Calculated properties

We ran MACE-MPA-0 (machine-learned potential) on MgV2O6 in C2/m and found that its volume is 14.3 Å³/atom. As measured, MgV2O6 (C2/m) has a volume of 11.28 Å³/atom (diffraction).